DFT results

According to MACE-MPA-0 (machine-learned potential), a neutral Se-on-Mo antisite in WMoSe4 in R3m (24-atom cell, from the pure elements) (remark: doubtful: it includes the strain energy of another functional's geometry) has a defect formation enthalpy ΔH<sub>f</sub> of 4.4 eV.
At the vdW-DF3-opt2 level, the (010) face of NbMo<sub>2</sub>TiC<sub>4</sub> in No. 12 (7.7 Å thick film) shows a work function φ of 4.4 eV.
At the HSE06 level, Ti8C3N4 in C2/m shows a DOS within ~0.4 eV of E<sub>F</sub> of 0.241 states/eV per atom.
At the DD-RSH-CAM level, cobalt substituting for gallium (CoGa) in wolframite-type TaGaO<sub>4</sub> (1 in every 4 substituted) shows a theoretical maximum gap around the Fermi energy of 5.868 eV and a theoretical energy gap between occupied and unoccupied states of 5.868 eV. In the lab, undoped TaGaO4 (P2/c) shows a band gap of 4.61 eV (powder, diffuse reflectance).
According to PBEsol, bismuth substituting for antimony (BiSb) (site 1 of 2) in Y<sub>8</sub>Sb<sub>3</sub>Te<sub>4</sub> in No. 12 (1 in every 6 substituted) has a DOS within ~0.4 eV of E<sub>F</sub> of 0.468 states/eV per atom.
At the r2SCAN level, the (110) surface of NbMoPt4 in Pmmm (6.8 Å film) shows a DOS within ~0.2 eV of E<sub>F</sub> of 0.724 states/eV per atom.
According to PBEsol, Ni<sub>4</sub>Ti<sub>7</sub>Sc in No. 74 (middle dopant pair) has a DOS within ~0.4 eV of E<sub>F</sub> of 1.375 states/eV per atom and a pairwise interaction energy ΔE<sub>int</sub> (positive = repulsive) of 0.007 eV.
At the SevenNet-l3i5 (machine-learned potential) level, cubic pyrochlore Sc<sub>2</sub>Ge<sub>2</sub>O<sub>7</sub> shows a cell volume per atom of 10 A^3/atom.